formula  symmetry  case  expt.  theory  atomic volume [Å^3/atom]
NaBa3PS3Br4  P63  -  -  r²SCAN+rVV10  32.6
ordered Ba0.125Ca0.875NbF6  P1  -  -  DFT-r2SCAN  18.4
K2ZnSb(SH)S3  P-1  -  -  DFT-r2SCAN  24.8
TaNi  Cmcm  -  -  DFT-r2SCAN  14.3
Ba31O30(OH)Br  I4mm  -  -  PBE0  21.4
Cs2WO4  Pnma  -  -  r²SCAN+rVV10  22.6
Co2AgTe  P-3m1  -  -  DFT-r2SCAN  19.5
Li2Si2O5  Pbcn  -  volume 11.06 Å³/atom (diffraction)  DFT-r2SCAN  11.0
Th3W4N12  Im-3  -  -  DFT-r2SCAN  13.0
ordered K0.25Na0.75PtAsS2  P1  -  -  rev-vdW-DF2  22.4
K2CaSnO4  I-4  -  -  DFT-HSE06  19.5
PdTeS  P3m1  -  -  r²SCAN+rVV10  20.4
Ti4VN5  C2/m  -  -  DFT-PBEsol  9.1
Pt4Ge3  I-43d  -  -  DFT-r2SCAN  18.2
In2P3N7  C2/c  -  -  DFT-r2SCAN  11.2
Mn2InSbO6  R3  -  -  r²SCAN+U  11.9
Ta20Ir3Ga7  Pm  -  -  DFT-r2SCAN  16.6
Ba4WO7  P21/c  -  -  DFT-HSE06  17.4
Y4AlO6(AsO4)  Cc  -  -  r²SCAN0  13.8
PbHg2Sc3Hf3N5  P3m1  -  -  DFT-PBEsol  14.8
Nb2Sb3S4  P21/m  -  -  r²SCAN+D4  22.8
La4C9  R3c  -  -  DFT-r2SCAN  15.7
Ba4P2S  I-42d  -  -  DFT-r2SCAN  33.1
Cs2BaSrBr6  P21/c  -  -  DFT-r2SCAN  43.4
IrPd3Pt4Si4  P-43m  -  -  OFR2  15.1
Li3SbSe4  Pna21  -  -  r²SCAN+rVV10  24.6
BeSiN2  P212121  -  BeSiN2 (Pna21): volume 8.36 Å³/atom (diffraction)  DFT-HSE06  8.6
CaBe2Ge2-type LaNi2As2  -  -  -  DFT-r2SCAN  17.0
BaSr2TiO5  I4/mcm  nonmagnetic calculation  -  DFT-r2SCAN  15.9
YAc2V2N6  I4/mmm  -  -  DFT-r2SCAN  13.8
Sr3Ir2O7  P2/c  -  -  DFT-r2SCAN  13.2
Y2SnTe  R-3m  -  -  DFT-r2SCAN  30.3